Calculated properties

Calculations on Ca6Ag6As5P [P-6] with PET-OMat-S (machine-learned potential) yield a bulk modulus of 60 GPa. Calculations on the (001) surface of Li4NF [I41/a] (7.4 Å film) with PBEsol+D3 yield a calculated band gap of 1.18 eV. With HSE06@PBE, we obtain for S2 Se1 Zn3 [R3] a calculated band gap of 2.96 eV. With PBE, we obtain for Ga substituting for Al in zinc-blende AlAs [F-43m] (1 in 27) a lattice constant a of 5.733 Å, a mean distance from the doped site to its 4 nearest neighbours of 2.492 Å and a change in volume per atom of 0.036 %. With rVV10, we obtain for Hf1 N1 [P6₃/mmc] (remark: doubtful: it includes the strain energy of another functional's geometry) an energy of formation of -1.75 eV/atom. Measurements on Hf1 N1 (B1, Fm-3m) find a formation enthalpy of -88.2 kcal/mol, or -1.91 eV/atom (298 K). Calculations on Ge1 N8 Si4 Zr1 [Pm] with GFN1-xTB (tight binding) (remark: doubtful) yield a hole mass (harmonic mean over directions) of 2.275 m_e. With r²SCAN, we obtain for a nanosheet of tetradymite-type Bi₂SeTe₂ [R-3m] (3 layers) an ionization energy of 5.28 eV. Calculations on the point defect Ge_N (site 1 of 2) in beta-Sn₃N₄ [P6₃/m] (1 in 16) with PBEsol yield a lattice constant a of 9.039 Å, a lattice constant c of 3.433 Å, a mean distance from the doped site to its 3 nearest neighbours of 2.386 Å and a change in volume per atom of 4.729 %. With rev-vdW-DF2, we obtain for In5As3Sb2 [Cm] a calculated band gap of 0.00 eV. When InAs0.6Sb0.4 (random alloy without CuPt ordering, F-43m) is measured, the band gap is 0.12 eV (film, 13 K, photoluminescence). With MACE-MPA-0 (machine-learned potential), we obtain for Mg3ZnGe4O12 [C2] a shear modulus (Hill average) of 61.14 GPa, a Young's modulus (Hill average) of 155.9 GPa, a highest zone-centre vibration of the computed cell of 795.6 cm⁻¹, an energy of mixing from MgGeO3 and ZnGeO3 in the C2/c structure of 2.041 meV/atom, a Poisson's ratio (Hill average) of 0.275 and a longitudinal speed of sound in a polycrystal of 6.603 km/s. Calculations on the (110) surface plane of Nb1 Ru2 Ti1 [P4/mmm] (8.6 Å film) with PBEsol yield a density of states within about 0.2 eV of the Fermi level of 0.763 states/eV per atom. With PBEsol, we obtain for the (10-10) surface of L11 NiCu [R-3m] (5.0 Å film) a mean distance to the nearest neighbour of 2.402 Å, a distance between the film's outermost nuclei of 4.192 Å and a shortest distance between two atoms of 2.350 Å. With r²SCAN+rVV10, we obtain for the point defect Cl_O (site 1 of 3) in Al2 Lu1 O6 Sc1 [P-3m1] (1 in 18) a net spin moment of the cell of 0.987 μB and a largest spin moment on one atom of 0.156 μB. Calculations on Sb3GaSe4Te2 [Cm] with PET-MAD-S 1.6+D3(BJ) (machine-learned potential) (remark: without LO-TO splitting) yield a top optical phonon of 206 cm-1. With WC, we obtain for the point defect Mo_W[0] in Mo1 O6 W1 [P4mm] (32-atom cell, from the pure elements) (remark: doubtful: it includes the strain energy of another functional's geometry) a defect formation energy of 0.81 eV. With LAK, we obtain for the (100) surface plane of Hf1 O4 W1 [P2₁] (9.8 Å film) an electron affinity of 4.23 eV. Calculations on the (110) surface plane of B2 YRh (9.6 Å film) with PBEsol yield a mean distance to the nearest neighbour of 2.839 Å, a distance between the film's outermost nuclei of 7.329 Å and a shortest distance between two atoms of 2.774 Å. With MACE-MPA-0 (machine-learned potential), we obtain for the (10-10) surface plane of Na1 Nb1 S2 [P6₃/mmc] (14.8 Å film) a surface energy of 0.94 J/m2. With WC, we obtain for the (001) surface plane of α-cristobalite SiO₂ [P4₁2₁2] (7.0 Å film) an ionization energy of 8.08 eV. As measured, SiO2 (amorphous) has an ionisation energy of 9.4 eV. With PBE, we obtain for Si4 Ti3 Zr1 [Pm] a density of states within about 0.4 eV of the Fermi level of 0.409 states/eV per atom. With r²SCAN+rVV10, we obtain for a sheet of Hf2TeSe3 [P-3m1] (2 layers) an electron affinity of 5.14 eV. Calculations on S substituting for F in BaCaF2Cl2 [P4mm] (1 in 8) with LDA yield a substitution energy of 5.97 eV. Calculations on rutile TiO2 [P42/mnm] with B3LYP yield a calculated widest gap near the Fermi level of 3.601 eV and a calculated gap between filled and empty levels of 3.601 eV. In the lab, it shows a band gap of 3.0 eV (rutile, direct). With PBEsol, we obtain for the point defect Se_Te[0] in a sheet of Se1 Te1 W1 (under +1.2% of biaxial strain in its plane, 36-atom cell) (remark: doubtful) an ionization energy of 5.36 eV.